First-principles data

Mg4AgIn5 (P4/mmm), (110) surface, 6.8 Å film | r2SCAN+SOC | work function φ: 3.96 eV
α-VBiPbO₅, neutral Bi_V, vs. pure elements, 32 atoms/cell | DFT (r2SCAN) | formation energy: 7.79 eV
Ir₂Y₅Sb (I4/mcm) | DFT-PBEsol | E_form: -0.82 eV/atom
Ti6Al2O (Fm-3m), neutral Ti vacancy, 36-atom cell, from the pure elements | DFT (LDA) (remark: doubtful: it includes the strain energy of another functional's geometry) | formation energy: 2.78 eV
HfTiGe2O8 (P2), neutral Ge vacancy (site 2 of 2), 24-atom cell | r2SCAN+D3(BJ) | cell spin magnetic moment: 4 Bohr magnetons | maximum local spin moment: 0.785 Bohr magnetons
B2 AlCo (Pm-3m) | DFT (LDA) | DOS within ~0.4 eV of EF: 0.502 states/eV per atom
chalcopyrite AgInSe2 (I-42d), (110) surface, 6.4 Å film | hybrid DFT (HSE06) | ionisation energy: 6.28 eV
Mo₃V(110) surface (Fm-3m), 8.7 Å thin film | DFT (r2SCAN) (remark: doubtful) | DOS within ~0.2 eV of EF: 0.728 states/eV per atom
Ga₄V₂Sc (I4/mmm) | DFT (r2SCAN) | unit-cell edge length a: 6.449 Å | c: 5.150 Å | crystallographic density Dx: 6.602 g/cc | avg. NN distance rNN: 2.594 Å | separation of the closest pair of atoms: 2.566 Å; vs measured: a = 6.432, c = 5.216 Å (experimental value quoted from Grin et al.)
ZnAl3 (C2/m), Cd substituting for Zn, 1 in 9 | DFT (r2SCAN) | unit-cell edge length a: 4.892 Å | lattice parameter b: 2.823 Å | c: 9.291 Å | average distance from the impurity site to the 12 nearest atoms: 2.859 Å | atomic volume change ΔΩ/Ω0: 1.392 %
Cd₂Ge₂PAs₃ (C2), Sb_As (site 1 of 2), 1/12 substitution | DFT (r2SCAN) | unit-cell edge length a: 12.63 Å | lattice parameter b: 5.975 Å | c: 5.948 Å | average distance from the impurity site to the 4 nearest atoms: 2.691 Å | atomic volume change ΔΩ/Ω0: 1.447 %
Zr4RhGa (I422), (100) surface, 9.9 Å film | DFT (r2SCAN) | avg. NN distance rNN: 2.702 Å | slab thickness between the outermost nuclei: 8.170 Å | separation of the closest pair of atoms: 2.541 Å
HgCdMgS₃, (010) film, ~8 Å thick ({100} of the parent tetragonal lattice), outermost S replaced by Te | DFT-PBEsol | ionisation energy: 4.81 eV
purple plague (AuAl2) (Fm-3m), Cd substituting for Au, 1 in 8 | WC | DOS within ~0.4 eV of EF: 0.277 states/eV per atom
Zn₃Hf₅(110) surface (P4/mmm), 9.0 Å thin film | DFT-PBEsol | work function φ: 4.24 eV
InPdCa₄(001) surface (C2/c), 11.2 Å thin film | hybrid DFT (HSE06) | work function φ: 2.94 eV
Ga₃NiLa(100) surface (I-4m2), 8.4 Å thin film | HISS+SOC | work function φ: 3.82 eV
CoRuLaB₂ (I-4m2), neutral B_Ru, vs. pure elements, 25 atoms/cell | hybrid DFT (HSE06) (remark: doubtful: it includes the strain energy of another functional's geometry) | formation energy: 3.30 eV
Mo₂W₄Ta₃ (P-3m1) | hybrid DFT (HSE06) | computed band-gap energy: 0.00 eV
c-BN, Cr_B, 1/27 substitution | PBEsol+DMFT | maximum long-time d-shell magnetic moment in the paramagnetic phase: 2.764 Bohr magnetons | maximum equal-time d-shell moment: 2.988 Bohr magnetons
Co₂MoNbSi₂ (Pmn2₁) | TM | DOS within ~0.4 eV of EF: 0.615 states/eV per atom
Pt₂SnTiSe₈ (P-1) | r2SCAN+rVV10 | unit-cell edge length a: 3.707 Å | lattice parameter b: 6.522 Å | c: 11.83 Å
BiYO₂I₂, Te_I (next to 1 Bi, 4 I, 4 O and 4 Y) in a sheet, 1/8 substitution | hybrid DFT (HSE06) (remark: doubtful: the run may have ended in a false, metastable or unconverged electronic or spin state) | computed max. energy gap near EF: 1.736 eV | computed energy gap between occupied and unoccupied states: 0.000 eV
Ga₆In₆PN₉As₂ (P3m1), mid pair | DFT (r2SCAN) | pairwise interaction energy ΔE_int (positive = repulsive): -0.371 eV